DFT results

## LaYO2Te [I4mm]
r2SCAN results
Hill shear modulus: 33.15 GPa
aggregate Young's modulus Y (VRH): 87.14 GPa
elastic constant C11: 172.3 GPa
elastic constant C12: 41.67 GPa
elastic constant C13: 41.30 GPa
elastic constant C33: 120.4 GPa

## ScIn4N5 [Cm]
PET-OMAD-S (machine-learned potential) results
Hill shear modulus: 47.13 GPa
aggregate Young's modulus Y (VRH): 126.4 GPa
Poisson's ratio (Voigt–Reuss–Hill average): 0.341
aggregate compressional wave velocity V_P: 5.594 km s⁻¹
transverse elastic wave velocity in the polycrystal: 2.745 km s⁻¹
Debye temperature (elastic): 370.1 K

## Ag2SiSe3 [Cmc2_1]
SevenNet-l3i5 (machine-learned potential) results
Hill shear modulus: 10.11 GPa
aggregate Young's modulus Y (VRH): 28.09 GPa
Poisson's ratio (Voigt–Reuss–Hill average): 0.389
aggregate compressional wave velocity V_P: 3.260 km s⁻¹
transverse elastic wave velocity in the polycrystal: 1.391 km s⁻¹
Debye temperature (elastic): 159.1 K

## ordered YGaI0.5Cl3.5 [P1]
r²SCAN+rVV10 results
Hill shear modulus: 4.72 GPa
aggregate Young's modulus Y (VRH): 12.13 GPa
largest normal-mode wavenumber at the simulation cell's Brillouin-zone center: 287.8 cm⁻¹
formation energy referenced to the C2/m phases of YGaI4 and YGaCl4: 4.191 meV atom⁻¹
Poisson's ratio (Voigt–Reuss–Hill average): 0.285

## tetragonal zirconium oxide
SevenNet-l3i5 (machine-learned potential) results
Hill shear modulus: 42.99 GPa
aggregate Young's modulus Y (VRH): 118.3 GPa
elastic constant C11: 329.4 GPa
elastic constant C12: 215.3 GPa
elastic constant C13: 48.88 GPa
elastic constant C33: 229.6 GPa
lab value: Young's modulus = 210 GPa (tetragonal, ceramic, approximate value, Y2O3-stabilised); ZrO2 (monoclinic, P21/c): shear modulus = 96.3 GPa (polycrystal, 298 K)

## HfZr2AlC [Cmc2_1]
PET-OMat-S (machine-learned potential) results
Hill shear modulus: 79.34 GPa
aggregate Young's modulus Y (VRH): 197.4 GPa
largest normal-mode wavenumber at the simulation cell's Brillouin-zone center: 555.4 cm⁻¹
formation energy referenced to the Cmcm phases of Zr3AlC and Hf3AlC: 0.220 meV atom⁻¹
Poisson's ratio (Voigt–Reuss–Hill average): 0.244
aggregate compressional wave velocity V_P: 5.610 km s⁻¹

## CoNi3Pt4 [I4/mmm]
EAM (force field) results
Hill shear modulus: 58.86 GPa
aggregate Young's modulus Y (VRH): 162.1 GPa
largest normal-mode wavenumber at the simulation cell's Brillouin-zone center: 246.6 cm⁻¹
formation energy referenced to the P4/mmm phases of CoPt and NiPt: 0.746 meV atom⁻¹
Poisson's ratio (Voigt–Reuss–Hill average): 0.377
aggregate compressional wave velocity V_P: 4.230 km s⁻¹

## Mg2SeI2 [R-3m]
MACE-MPA-0+D3(BJ) (machine-learned potential) results
Hill shear modulus: 17.08 GPa
aggregate Young's modulus Y (VRH): 42.73 GPa
elastic constant C11: 73.35 GPa
elastic constant C12: 21.92 GPa
elastic constant C13: 10.01 GPa
elastic constant C33: 40.93 GPa

## orthorhombic InS [Pnnm]
PBEsol results
Hill shear modulus: 19.85 GPa
aggregate Young's modulus Y (VRH): 49.60 GPa
Poisson's ratio (Voigt–Reuss–Hill average): 0.249
aggregate compressional wave velocity V_P: 3.357 km s⁻¹
transverse elastic wave velocity in the polycrystal: 1.940 km s⁻¹
Debye temperature (elastic): 225.1 K

## Hf4RuRh3 [I4/mmm]
PET-MAD-S 1.6 (machine-learned potential) results
Hill shear modulus: 37.58 GPa
aggregate Young's modulus Y (VRH): 104.3 GPa
elastic constant C11: 210.8 GPa
elastic constant C12: 123.9 GPa
elastic constant C13: 137.0 GPa
elastic constant C33: 178.3 GPa

## Hf3Ni2Zn9 [Immm]
PET-OMat-S (machine-learned potential) results
Hill shear modulus: 49.03 GPa
aggregate Young's modulus Y (VRH): 128.8 GPa
Poisson's ratio (Voigt–Reuss–Hill average): 0.313
aggregate compressional wave velocity V_P: 4.341 km s⁻¹
transverse elastic wave velocity in the polycrystal: 2.263 km s⁻¹
Debye temperature (elastic): 303.1 K

## MnFe2Co2 [P-1]
MACE-MPA-0 (machine-learned potential) results
Hill shear modulus: 69.81 GPa
aggregate Young's modulus Y (VRH): 181.7 GPa
largest normal-mode wavenumber at the simulation cell's Brillouin-zone center: 262.7 cm⁻¹
Poisson's ratio (Voigt–Reuss–Hill average): 0.301
aggregate compressional wave velocity V_P: 5.470 km s⁻¹
transverse elastic wave velocity in the polycrystal: 2.918 km s⁻¹

## SnO2 (stannic oxide) [C2/m]
r2SCAN results
Hill shear modulus: 56.79 GPa
aggregate Young's modulus Y (VRH): 150.5 GPa
Poisson's ratio (Voigt–Reuss–Hill average): 0.325
aggregate compressional wave velocity V_P: 5.796 km s⁻¹
transverse elastic wave velocity in the polycrystal: 2.949 km s⁻¹
Debye temperature (elastic): 420.9 K
lab value: SnO2 (P42/mnm): shear modulus = 98 GPa (polycrystal, ultrasonic), Young's modulus = 263 GPa (298 K), Poisson's ratio = 0.29 (298 K), longitudinal speed of sound = 7.05 km/s, Debye temperature = 555 K (single crystal, from elastic constants, from ultrasonic elastic constants); SnO2 (rutile, P42/mnm): transverse speed of sound = 3.84 km/s

## ordered In0.6Al0.4As0.2Sb0.8 [C2]
PET-OMAD-S+D3(BJ) (machine-learned potential) results
Hill shear modulus: 22.79 GPa
aggregate Young's modulus Y (VRH): 59.66 GPa
Poisson's ratio (Voigt–Reuss–Hill average): 0.309
Vickers hardness predicted by an empirical model: 3.441 GPa
aggregate compressional wave velocity V_P: 3.923 km s⁻¹
transverse elastic wave velocity in the polycrystal: 2.062 km s⁻¹

## Ti4Mo [P21/m]
MACE-MPA-0 (machine-learned potential) results
Hill shear modulus: 13.89 GPa
aggregate Young's modulus Y (VRH): 39.85 GPa
Poisson's ratio (Voigt–Reuss–Hill average): 0.435
aggregate compressional wave velocity V_P: 4.564 km s⁻¹
transverse elastic wave velocity in the polycrystal: 1.552 km s⁻¹
Debye temperature (elastic): 206.2 K
lab value: Ti0.8Mo0.2 (alloy, bcc (β), Im-3m): Debye temperature = 305 K (calorimetric, low-temperature specific heat)

## CaTaNbRu3 [I4/mmm]
SevenNet-l3i5 (machine-learned potential) results
Hill shear modulus: 42.52 GPa
aggregate Young's modulus Y (VRH): 115.1 GPa
largest normal-mode wavenumber at the simulation cell's Brillouin-zone center: 229.0 cm⁻¹
formation energy referenced to the P4/mmm phases of CaNb2Ru3 and CaTa2Ru3: -4.825 meV atom⁻¹
Poisson's ratio (Voigt–Reuss–Hill average): 0.353
aggregate compressional wave velocity V_P: 4.363 km s⁻¹

## RbAgH2Br4 [I222]
PBEsol results
Hill shear modulus: 5.36 GPa
aggregate Young's modulus Y (VRH): 14.00 GPa
Poisson's ratio (Voigt–Reuss–Hill average): 0.305
aggregate compressional wave velocity V_P: 2.201 km s⁻¹
transverse elastic wave velocity in the polycrystal: 1.166 km s⁻¹

## AgPdZnSi2 [C2]
PET-OMAD-S (machine-learned potential) results
Hill shear modulus: 29.24 GPa
aggregate Young's modulus Y (VRH): 80.55 GPa
formation energy referenced to the C2/m phases of Pd2ZnSi2 and Ag2ZnSi2: 13.44 meV atom⁻¹
Poisson's ratio (Voigt–Reuss–Hill average): 0.377
aggregate compressional wave velocity V_P: 4.688 km s⁻¹
transverse elastic wave velocity in the polycrystal: 2.081 km s⁻¹

## Ta2VN3 [R32]
HSE06 results
Hill shear modulus: 268.0 GPa
aggregate Young's modulus Y (VRH): 647.3 GPa
largest normal-mode wavenumber at the simulation cell's Brillouin-zone center: 655.0 cm⁻¹
formation energy referenced to the P-6m2 phases of TaN and VN: 14.56 meV atom⁻¹
Poisson's ratio (Voigt–Reuss–Hill average): 0.207
aggregate compressional wave velocity V_P: 7.583 km s⁻¹

## IrIn5 [I4/mcm]
PET-OMat-S (machine-learned potential) results
Hill shear modulus: 29.53 GPa
aggregate Young's modulus Y (VRH): 76.99 GPa
elastic constant C11: 102.2 GPa
elastic constant C12: 23.61 GPa
elastic constant C13: 53.77 GPa
elastic constant C33: 149.9 GPa

## Hf2ZrNbN4 [P-6m2]
PET-MAD-S 1.6 (machine-learned potential) results
Hill shear modulus: 178.0 GPa
aggregate Young's modulus Y (VRH): 424.9 GPa
elastic constant C11: 480.4 GPa
elastic constant C12: 117.2 GPa
elastic constant C13: 86.94 GPa
elastic constant C33: 535.7 GPa

## Ru3Co5Ni2 [Cm]
MACE-MPA-0 (machine-learned potential) results
Hill shear modulus: 110.8 GPa
aggregate Young's modulus Y (VRH): 285.4 GPa
largest normal-mode wavenumber at the simulation cell's Brillouin-zone center: 244.3 cm⁻¹
Poisson's ratio (Voigt–Reuss–Hill average): 0.287
aggregate compressional wave velocity V_P: 6.096 km s⁻¹
transverse elastic wave velocity in the polycrystal: 3.330 km s⁻¹

## ordered TiCoCuGa0.5Al0.25In0.25 [I-42m]
PET-OMat-S (machine-learned potential) results
Hill shear modulus: 42.95 GPa
aggregate Young's modulus Y (VRH): 117.5 GPa
largest normal-mode wavenumber at the simulation cell's Brillouin-zone center: 320.9 cm⁻¹
formation energy referenced to the P-4m2 phases of Ti2Co2Cu2GaAl and Ti2Co2Cu2GaIn: -3.321 meV atom⁻¹
Poisson's ratio (Voigt–Reuss–Hill average): 0.368
aggregate compressional wave velocity V_P: 5.243 km s⁻¹

## Sb4As2Se3 [C2/m]
SevenNet-l3i5 (machine-learned potential) results
remark: doubtful: it relaxed to a cell whose proportions differ from the given one's by over 8%
Hill shear modulus: 9.48 GPa
aggregate Young's modulus Y (VRH): 24.25 GPa
Poisson's ratio (Voigt–Reuss–Hill average): 0.279
aggregate compressional wave velocity V_P: 2.416 km s⁻¹
transverse elastic wave velocity in the polycrystal: 1.337 km s⁻¹
Debye temperature (elastic): 142.1 K